We ran r2SCAN+D4 on β-gallium(II) selenide and found that its bulk elastic modulus is 31 GPa. In the lab, GaSe (P-6m2) shows a bulk modulus of 28.6 GPa (the Reuss average, which is a lower bound, from measured elastic constants).

We ran r2SCAN+U on Ba5O14V5 in P-3m1, no. 164 and found that its bulk elastic modulus is 98 GPa.

We ran DFT-r2SCAN on LuOSn in P4/nmm, no. 129 and found that its bulk elastic modulus is 84 GPa.

We ran DFT-r2SCAN on CsO6SbU in Imma, no. 74 and found that its bulk elastic modulus is 96 GPa.

We ran DFT-r2SCAN on Hf5Ge3B in P63/mcm and found that its bulk elastic modulus is 148 GPa.

When Ni3O4 in Cmmm is calculated with r2SCAN+U, the bulk elastic modulus is 165 GPa.

We ran DFT-r2SCAN on NiSY2 in Cmcm, no. 63 and found that its bulk elastic modulus is 87 GPa.

When La3Mg3Ru2 in C2/m, no. 12 is calculated with r2SCAN+rVV10, the bulk elastic modulus is 47 GPa.

When AgCd2InS4 in I-42m, no. 121 is calculated with r2SCAN+rVV10, the bulk elastic modulus is 63 GPa.

When C5Ti8 in R-3m, no. 166 is calculated with DFT-r2SCAN, the bulk elastic modulus is 180 GPa.

We ran DFT-r2SCAN on ScNiRh in Imma and found that its bulk elastic modulus is 173 GPa.

We ran r2SCAN+rVV10 on Bi2SbSe in R-3m, no. 166 and found that its bulk elastic modulus is 61 GPa.

We ran r2SCAN+rVV10 on BaBiIn in P3m1, no. 156 and found that its bulk elastic modulus is 32 GPa.

When HgMg4S5 in R3m, no. 160 is calculated with DFT-r2SCAN, the bulk elastic modulus is 59 GPa.

When CaO12Pd3V4 in Im-3, no. 204 is calculated with DFT-r2SCAN, the bulk elastic modulus is 237 GPa.

We ran DFT-r2SCAN on Ti2CrRh in P4/mmm (no spin) and found that its bulk elastic modulus is 196 GPa.